Computed values

At the HSE06 level, the point defect Hᵢ× in SrLaAgSe₃ (Cmcm) (simulation box of 36 atoms) shows a theoretical widest gap near the Fermi level of 1.116 eV and a theoretical gap between filled and empty levels of 0.000 eV.
At the r2SCAN level, Nb₂Pt (P4/nmm) shows a bulk modulus of 207 GPa.
According to r2SCAN, the (100) surface of La2Ni2Ga (P4/mbm) (7.2 Å film) has a surface energy of 1.1 J/m2.
According to r2SCAN+SOC, the point defect Mo_{Zn} in chalcopyrite zinc tin arsenide (I-42d) (1 out of 8) (remark: doubtful: it includes the strain energy of another functional's geometry) has a substitution energy of 2.4 eV.
According to PBEsol, In₂PSb (I-42d) has a formation energy of -0.1 eV/atom.
At the HSE06 level, Sn₂Si₅ (C2/m) shows a lattice constant a of 17.70 Å, a lattice constant b of 4.067 Å, a lattice constant c of 9.977 Å, a density of 3.766 g/cm³, a mean distance to the nearest neighbour of 2.411 Å and a β of the conventional cell of 111.9 °.
At the MACE-MPA-0 (machine-learned potential) level, La2PtPdAsP (Cm) shows a shear modulus (Hill average) of 35.77 GPa, a Young's modulus (Hill average) of 95.78 GPa, a highest zone-centre vibration of the computed cell of 275.4 cm⁻¹, an energy of mixing from La2PtPdP2 and La2PtPdAs2 in the P-6m2 structure of 0.302 meV/atom, a Poisson's ratio (Hill average) of 0.339 and a longitudinal speed of sound in a polycrystal of 4.133 km/s.
At the BEEF-vdW level, a neutral Cu vacancy (site 2 of 5) in NiCu15 (P-6m2) (48-atom cell) shows a density of states within about 0.4 eV of the Fermi level of 0.355 states/eV per atom.
According to PBEsol+D3(BJ), InAlGa2P2Sb2 (P1) has an electron effective mass of 0.07 m_e.
At the rVV10 level, the point defect Al_{Ti}× in Ti₂Cu₃Al (P6₃/mmc) (simulation box of 36 atoms) shows a density of states within about 0.4 eV of the Fermi level of 0.847 states/eV per atom, a spin polarisation near the Fermi level of 15.24 %, a net spin moment of the cell of 12.74 μB and a largest spin moment on one atom of 0.868 μB.
At the mBEEF level, NiAgCu₃ (Cm) shows a magnetic moment of 0.1 μB/atom.
At the r2SCAN level, the (100) face of CaNi₂O₅ (Pmmn) (thickness t = 5.4 Å) shows an ionization potential of 4.5 eV.
At the HSE06 level, the (10-11) face of V₆WO₁₂ (R-3) (thickness t = 11.2 Å) shows a largest spin moment on one atom of 1.696 μB.
Experimentally, undoped Zn2PN3 (Cmc21) has a band gap of 3.7 eV (powder, diffuse reflectance). At the TM level, the point defect Pt_{Zn} in wurtzite-derived Zn₂PN₃ (1 out of 12) (remark: doubtful) shows a theoretical widest gap near the Fermi level of 1.119 eV.
According to BLYP, the point defect Si_{C} in MgTi₂C (R-3m) (1 out of 7) has a density of states within about 0.4 eV of the Fermi level of 0.667 states/eV per atom.
According to r2SCAN, La₂FeRhSi₄ (Pm) has a volume of 18 Å³/atom.
At the HSE06 level, the (11-20) surface of Sn2GeSe3 (P3m1) (8.2 Å film) shows a mean distance to the nearest neighbour of 2.659 Å, a distance between the film's outermost nuclei of 6.519 Å and a shortest distance between two atoms of 2.531 Å.
At the MACE-MPA-0 (machine-learned potential) level, a neutral V vacancy (site 1 of 5) in V11Mo (Immm) (24-atom cell, Mo-rich) shows a formation energy of 2.8 eV.
According to PET-MAD-S 1.6 (machine-learned potential), Ti2Nb3N5 (C2/m) has a volume of 10 Å³/atom.
According to PBEsol, the point defect Ta_{Mo} in tetragonal strontium molybdate (1 out of 4) has a net spin moment of the cell of 1 μB and a largest spin moment on one atom of 0.164 μB.
At the rVV10 level, the point defect V_{S}× in SnSCNF (Pnma) (simulation box of 40 atoms) shows a mean outward shift of the defect site's first shell of neighbours of -0.233 Å and a largest shift of a host atom of 0.605 Å.
Measurements on Rb2NaMnO4 (P21/m) find a = 5.908, b = 5.982, c = 7.95 Å (on the paper's own axes). At the HSE06 level, Rb2NaMnO4 (P21/m) shows a lattice constant a of 5.980 Å, a lattice constant b of 6.012 Å and a lattice constant c of 7.881 Å.
According to PBEsol, InGa₂AlSb₄ (Amm2) has a theoretical gap between filled and empty levels of 0.044 eV.
At the HSE06 level, the point defect Zn_{Ag} (6-fold site) in AgTeO₃ (P2₁/m) (1 out of 8) (remark: doubtful: it includes the strain energy of another functional's geometry) shows a substitution energy of -0.4 eV.
At the MS-B86bl level, the point defect Bi_{Si} (5-fold site) in Ca₂Pt₇GaSi₃ (I-4m2) (1 out of 6) (remark: doubtful: it includes the strain energy of another functional's geometry) shows a substitution energy of 2.6 eV.
At the r2SCAN+rVV10+SOC level, the point defect Mn_{Ir} in LaTa₂Ir₂ (I4/mmm) (1 out of 10) shows a density of states within about 0.4 eV of the Fermi level of 0.604 states/eV per atom.
At the HSE06 level, the point defect Hf_{Y}× (site 1 of 2) in CaY₂HfP₄ (P2/m) (simulation box of 32 atoms) shows a density of states within about 0.4 eV of the Fermi level of 0.105 states/eV per atom.
At the BLYP level, the (110) face of AgInHfS₃ (Cmcm) (thickness t = 7.0 Å) (remark: doubtful: it includes the strain energy of another functional's geometry) shows a surface energy of 0.3 J/m2.
According to PBEsol, BaSrHfS₄ (I4mm) has a theoretical band gap of 0.6 eV.
According to PBEsol, Sn substituting for Bi in Hf6VBi2 (P31m) (1 in 6) has a substitution energy of -0.5 eV.
According to mBEEF, the (10-10) face of RhPdAs (P-62m) (thickness t = 22.3 Å) has a work function of 4.7 eV.
At the LDA level, Y₃Au₄Ga₂ (C2/m) shows a density of states within about 0.2 eV of the Fermi level of 0.514 states/eV per atom.